First-principles data

According to DFT (PBEsol), Al3Ga3In2N8 [Pm] has a V/N of 12.0 Å3/atom.

According to r2SCAN meta-GGA, AlLaO6ScY [R3] (+0.8% isotropic strain within the (10-10) plane) has a V/N of 11.9 Å3/atom.

At the r2SCAN meta-GGA level, AgAuSn3 [C2] (+4.5% [100] uniaxial strain) shows a V/N of 23.8 Å3/atom.

According to DFT (PBEsol), C3TaTiV [I4mm] (-0.8% isotropic strain within the (001) plane) has a V/N of 9.8 Å3/atom.

According to PET-OMat-S (machine-learned potential), CrN3NbZr [Imm2] (-1.5% isotropic strain within the (001) plane) has a V/N of 10.6 Å3/atom.

At the DFT (PBEsol) level, FePtGa2 [P4/mmm] shows a V/N of 13.0 Å3/atom.

At the DFT (PBEsol) level, FGaMnO5Sr2 [Pmmm] (remark: not the ground state) shows a V/N of 11.3 Å3/atom.

At the DFT (PBEsol) level, Ag3Li3Sn2 [Pmm2] (-1% isotropic strain within the (001) plane) shows a V/N of 17.2 Å3/atom.

At the DFT (PBE) level, SbSmTe [P4/nmm] (+1% isotropic strain within the (110) plane) shows a V/N of 30.8 Å3/atom.

Measurements on unstrained Fe (Im-3m) find a volume of 11.70 Å³/atom (8 K, diffraction). According to EAM (force field), hcp Fe [P63/mmc] (+1.5% uniaxial strain along [11-20]) has a V/N of 12.4 Å3/atom.

At the PET-OMat-S (machine-learned potential) level, Al4NPAs2 [R3m] shows a V/N of 19.4 Å3/atom.

At the rev-vdW-DF2 level, CGePbSi [P3m1] shows a V/N of 20.4 Å3/atom.